r2SCAN+D3(BJ) run on RhNbSe2Te2 in Pm finished: ΔEf = -0.62 eV/atom
DFT (LDA) run on Ga2Sn2Bi in I4/mmm (remark: doubtful: it includes the strain energy of another functional's geometry) finished: ΔEf = 0.08 eV/atom
r2SCAN+rVV10 run on Bi4TeSe5 in Cm (remark: doubtful: it includes the strain energy of another functional's geometry) finished: ΔEf = -0.39 eV/atom
DFT-PBEsol run on RhAsTe in P213 finished: ΔEf = -0.53 eV/atom
DFT (r2SCAN) run on TaWSi in Ima2 finished: ΔEf = -0.36 eV/atom
hybrid DFT (HSE06) run on SrCa3Ge2S8 in C2 finished: ΔEf = -1.47 eV/atom
r2SCAN-L run on TiAu2Zn2 in Cmcm (remark: doubtful: it includes the strain energy of another functional's geometry) finished: ΔEf = -0.24 eV/atom
rSCAN run on Ba2Ca2SbBiS in I4mm finished: ΔEf = -1.57 eV/atom
DFT (r2SCAN) run on CsPbAs in R3m finished: ΔEf = -0.49 eV/atom
DFT (r2SCAN) run on Ca4AuSnN2 in Amm2 finished: ΔEf = -0.88 eV/atom
DFT (r2SCAN) run on GdCuGe in P63/mmc finished: ΔEf = -0.72 eV/atom
PBEsol+D3(BJ) run on LaAuAsH in P3m1 (remark: doubtful: it includes the strain energy of another functional's geometry) finished: ΔEf = -0.85 eV/atom
hybrid DFT (HSE06) run on SrCaIn2Al2Te4Se4 in P2 finished: ΔEf = -1.07 eV/atom
vdW-DF-C09 run on 6H-barium titanate (remark: doubtful: it includes the strain energy of another functional's geometry) finished: ΔEf = -3.61 eV/atom; vs expt.: BaTiO3 (P4mm): formation enthalpy -1660 kJ/mol, or -3.441 eV/atom (298 K, Barin's thermochemical tables)
rVV10 run on InSb5Te9 in P3m1 finished: ΔEf = -0.14 eV/atom
DFT-PBEsol run on MgBe2Te3 in Cc finished: ΔEf = -0.47 eV/atom
SevenNet-0 (machine-learned potential) run on Cs2OsO2F4 in C2/m finished: ΔEf = -2.06 eV/atom
MACE-MPA-0 (machine-learned potential) run on TmFe2Si2 in I4/mmm finished: ΔEf = -0.68 eV/atom
rVV10 run on SnHgSe2 in R3m finished: ΔEf = -0.15 eV/atom
PBEsol+D3 run on Mg2Cd5HgS8 in Fmm2 (remark: doubtful: it includes the strain energy of another functional's geometry) finished: ΔEf = -0.86 eV/atom
r2SCAN-L run on CaBiS2Br in C2/m (remark: doubtful: it includes the strain energy of another functional's geometry) finished: ΔEf = -1.42 eV/atom
PET-OMat-S (machine-learned potential) run on Pd3PtNi4Sn8 in I4mm finished: ΔEf = -0.24 eV/atom
PET-OMat-S (machine-learned potential) run on Ni8Cu2Au in C2/m finished: ΔEf = 0.05 eV/atom
DFT-PBEsol run on NaHClBr in Cm finished: ΔEf = -1.12 eV/atom
DFT-PBEsol run on ZrNbV4Ir2 in Pm finished: ΔEf = -0.39 eV/atom
DFT (r2SCAN) run on La2Sb in I4/mmm finished: ΔEf = -1.08 eV/atom; vs expt.: formation enthalpy -293.8 kJ/mol, or -1.015 eV/atom (300 K, direct-reaction isoperibol calorimetry)
PET-OMat-S (machine-learned potential) run on AgCu2PS4 in Pmn21 finished: ΔEf = -0.26 eV/atom
DFT (r2SCAN) run on BaCa3Ge2 in Pmc21 finished: ΔEf = -0.70 eV/atom
DFT (r2SCAN) run on Ag4Au4Al in Cm finished: ΔEf = -0.11 eV/atom
DFT (r2SCAN) run on LiPdH in P4/mmm finished: ΔEf = -0.40 eV/atom
DFT-PBEsol run on ZnCd3Hg6S2Te8 in Cm finished: ΔEf = -0.26 eV/atom
DFT (r2SCAN) run on LaScNi4 in P6/mmm finished: ΔEf = -0.30 eV/atom